Computed values

tetragonal AgCsCl2 / PET-OMAD-S (machine-learned potential) / volume 30 Å³ per atom [lab value: AgCsCl2 (Cmcm): volume = 29.84 Å³/atom (diffraction)]
rhombohedral Al4Co3 [R-3m] / PET-OMat-S (machine-learned potential) / volume 13 Å³ per atom
monoclinic Ga2Tl2S3Se [Pm] / r2SCAN / volume 24 Å³ per atom
tetragonal Ni8Sb [I4/mmm] / r2SCAN / volume 11 Å³ per atom
tetragonal CrV8 [I4/mmm] / SevenNet-l3i5 (machine-learned potential) / volume 13 Å³ per atom
La2Y3Pd2 [P-1] / PBEsol / volume 27 Å³ per atom
monoclinic Al5IrNi2Co2 [C2/m] / r2SCAN / volume 12 Å³ per atom
SrCuAs [P-6m2] / PBEsol / volume 22 Å³ per atom
Rh2ZnB [P21/m] / r2SCAN / volume 12 Å³ per atom
SrMg6Zn4 [P-6m2] / r2SCAN / volume 21 Å³ per atom
orthorhombic AgNa2Cl3 [Fmmm] / PBEsol / volume 21 Å³ per atom
Ti3PdPt2Ge2Si [Amm2] / r²SCAN-L / volume 15 Å³ per atom
Hf2N2O [I4/mmm] / MACE-MPA-0+D3(BJ) (machine-learned potential) / volume 17 Å³ per atom
monoclinic MoLa4SeS2Te8 [Cm] / rev-vdW-DF2 / volume 29 Å³ per atom
orthorhombic MnCa2O3 [Immm] / r2SCAN / volume 13 Å³ per atom
tetragonal TiRb2Cl4Br2 [I4/mmm] / r²SCAN+D3(BJ) / volume 28 Å³ per atom
monoclinic SnIrS4 [P2/m] / r²SCAN+D3(BJ) / volume 19 Å³ per atom
rhombohedral CuAg6 [R-3] / MACE-MPA-0 (machine-learned potential) / volume 17 Å³ per atom
Tm [Fm-3m] / LDA+U / volume 31 Å³ per atom [lab value: Tm (P63/mmc): volume = 30.10 Å³/atom (diffraction)]
tetragonal Zn3Ag2Rh [P4/mmm] / BEEF-vdW / volume 16 Å³ per atom
monoclinic HgAg2SiSTe3 [Cm] / PET-OMat-S (machine-learned potential) / volume 30 Å³ per atom
SnGe2Te3 [P21/m] / PBEsol / volume 29 Å³ per atom
Au8Ag2InSn [C2/m] / PBEsol / volume 18 Å³ per atom
monoclinic YSr2O3 [C2/m] / MACE-MPA-0 (machine-learned potential) / volume 17 Å³ per atom